Simulation summary

Formula, Symmetry, Case, Theory, Remark, Result, experimental value
ScLaAgCu, F-43m, -, DFT-PBEsol, -, average volume per atom 22 Å3/atom, -
Pd3Bi, Pmmn, on the lattice of Pd3Sn, PET-MAD-S 1.6 (machine-learned potential), -, lowest q = 0 optical phonon frequency ν_opt (minus sign if imaginary) 59.83 cm^-1, -
rhombohedral Mg3Ta2O8, "R-3m, no. 166", -, DFT-PBEsol, -, lowest q = 0 optical phonon frequency ν_opt (minus sign if imaginary) 103.3 cm^-1; average electronic part of the relative permittivity 3.495; isotropically averaged refractive index n(λ → ∞) 1.869; refractive index difference ne − no 0.033, -
orthorhombic Nb5Pt, "Cmmm, no. 65", -, DFT (LDA), -, D(E) averaged from about 0.2 eV below to about 0.2 eV above EF 0.789 states/eV per atom, -
monoclinic YLu2F3Br6, "C2/m, no. 12", -, SevenNet-l3i5+D3(BJ) (machine-learned potential), -, average volume per atom 27 Å3/atom, -
tetragonal CaPtSi3, "I4mm, no. 107", -, hybrid DFT (HSE06), -, calculated Eg 0.0 eV, "band gap = 0 eV (a metal, no gap)"
V2H, I41/amd, -, DFT (r2SCAN), -, average volume per atom 9 Å3/atom, -
trigonal YZrPd2Sb2, "P-3m1, no. 164", -, DFT (r2SCAN), -, average volume per atom 21 Å3/atom, -
trigonal TlMgRhI6, "P312, no. 149", -, DFT-PBEsol, -, elastic Debye temperature θD 116.5 K, -
tetragonal La2InGe, "P4/mmm, no. 123", -, hybrid DFT (HSE06), without LO-TO splitting, highest Γ-point phonon frequency 151 cm^-1, -
MgPt5P, P4/mmm, -, DFT (LDA), -, D(E) averaged from about 0.2 eV below to about 0.2 eV above EF 0.410 states/eV per atom, -
rhombohedral Mg2LaTaO6, "R-3, no. 148", -, GAM, doubtful, electron band mass 6.34 mₑ, -